Computed values

orthorhombic-I hafnium dioxide [Pbca], +0.8% biaxial strain parallel to (100); DFT (PBEsol); lattice constant a 5.098 Å; lattice constant b 5.291 Å; lattice constant c 10.15 Å; density 10.21 g/cm³; mean distance to the nearest neighbour 2.089 Å; shortest distance from O to its first shell of neighbours 2.047 Å [measured: HfO2 (Pbca): a = 5.06, b = 10.017, c = 5.228 Å (diffraction, on the paper's own axes); unstrained HfO2 (phase not stated): density = 10.108 g/cm³ (X-ray diffraction)]
AgKN₂O₄ [Cm]; SevenNet-l3i5+D3(BJ) (machine-learned potential); shear modulus (Hill average) 4.51 GPa; Young's modulus (Hill average) 12.46 GPa; Poisson's ratio (Hill average) 0.380; longitudinal speed of sound in a polycrystal 2.797 km/s; transverse speed of sound in a polycrystal 1.229 km/s; elastic Debye temperature 161.9 K
Cr₃PtN (chromium platinum nitride) [Pm-3m], +3.6% biaxial strain in (111), no Poisson relaxation; DFT (PBE); density of states within about 0.2 eV of the Fermi level 1.276 states/eV per atom; spin polarisation near the Fermi level 0.95 %; largest spin moment on one atom 0.793 μB; energy relative to the unstrained cell 48.09 meV/atom; mean in-plane stress, positive in tension 17.20 GPa
ScInGaN₃ (scandium indium gallium nitride) [P-3m1], in the unit cell of ScInAlN₃; DFT (PBEsol); calculated smallest direct gap 1.080 eV
SiC₇ [P-43m], +2% biaxial strain parallel to (001); PET-MAD-S 1.6 (machine-learned potential); energy relative to the unstrained cell 14.13 meV/atom; mean in-plane stress, positive in tension 16.02 GPa
WTiSi₂ (tungsten titanium silicide) [Pmc2₁], uniaxially strained by +2% along [001]; DFT (PBEsol); longest distance from W to its first shell of neighbours 2.613 Å; mean transverse strain -0.694 %
MgZnSe2 [R3m]; DFT (PBEsol); energy of formation -0.92 eV per atom
InGaNAs [R3m]; RPBE (remark: doubtful); density of states within about 0.2 eV of the Fermi level 0.303 states/eV per atom; mean Fermi velocity 3.560 10⁵ m/s
Ni₂PdCuSn₄ intermetallic [P2/m]; DFT (r2SCAN); density of states within about 0.2 eV of the Fermi level 0.440 states/eV per atom
HfW₃Se₈ (hafnium tungsten selenide) [P1]; DFT (PBEsol); density of states within about 0.4 eV of the Fermi level 0.520 states/eV per atom
Sc4Se3Te3 [C2]; DFT (PBE); calculated band gap 0.72 eV
Fe₂Co₃PtNi₂ intermetallic [Pmmm]; AM05; net moment 1.48 μB per atom
LaCo₃Si₂ (lanthanum cobalt silicide) [P6/mmm]; WC (remark: doubtful); density of states within about 0.2 eV of the Fermi level 0.441 states/eV per atom
tetragonal rutile vanadium(IV) oxide, spin polarization neglected; PW91; calculated band gap 0.00 eV [measured: VO2 (monoclinic): band gap = 0.7 eV (semiconducting phase below 68 C)]
GaCuAsBr [I2₁2₁2₁], uniaxial [100] strain of -2.25%, laterally clamped; DFT (PBE) (remark: doubtful: the gap is so narrow that the bands may be crossed or inverted); calculated band gap 0.07 eV
In₂GaAs₃ (indium gallium arsenide) [I-4m2]; PET-OMat-S+D3(BJ) (machine-learned potential); shear modulus (Hill average) 27.46 GPa; Young's modulus (Hill average) 70.96 GPa; elastic constant C11 99.50 GPa; elastic constant C12 26.28 GPa; elastic constant C13 44.66 GPa; elastic constant C33 80.97 GPa
TiTaO₄ (titanium tantalum oxide) [Cmmm], +0.5% biaxial strain parallel to (100); DFT (LDA); net moment 0.00 μB per atom
HfZr₃Ti₂N₆ (hafnium zirconium titanium nitride) [Cm]; PET-OMat-S (machine-learned potential) (remark: without LO-TO splitting); top optical phonon 544 cm⁻¹
Cd₄SSe₂Te [P3m1], -0.5% biaxial strain parallel to (0001); DFT (PBE); volume 29.9 Å³ per atom
black arsenic, uniaxial [001] strain of +3%, laterally clamped; LDA (VWN); density of states within about 0.2 eV of the Fermi level 0.057 states/eV per atom
Li₄AsH [I4₁/a], uniaxially strained by -1.5% along [001]; DFT (PBEsol) (remark: without LO-TO splitting); top optical phonon 936 cm⁻¹
Zr₅TaC₄Si₂ [P-3m1]; PBE+SOC; density of states within about 0.4 eV of the Fermi level 0.281 states/eV per atom
MnSe [Pmc21], -3% uniaxial strain along [100]; DFT (r2SCAN); largest spin moment on one atom 4.160 μB
L12 PtFe₃ [Pm-3m]; DFT (PBEsol); volume 12.3 Å³ per atom [measured: volume = 12.97 Å³/atom (diffraction)]
cubic CsPbBr3 [Pm-3m]; DFT (PBEsol); energy of formation -1.40 eV per atom
Ru2CoPd [P4/mmm]; PET-OMat-S (machine-learned potential); bulk modulus 227 GPa
Ga5AlN6 [P3m1]; PET-MAD-S 1.6 (machine-learned potential); volume 11.2 Å³ per atom
Co4Ni3Cu [Pmmm]; WC; net moment 1.06 μB per atom
GaAlAs2 [Cm]; DFT (LDA); calculated smallest direct gap 0.959 eV
Sn₃Zn₃As₄ (tin zinc arsenide) [P-42m], 0.5 GPa; PET-OMat-S (machine-learned potential); volume 26.1 Å³ per atom
Ti₂SiTe₆ [C2/m], +2% biaxial strain in (001), no Poisson relaxation; DFT (PBEsol); calculated band gap 0.00 eV
AlB5N6 [R32]; GFN1-xTB (tight binding); volume 10.2 Å³ per atom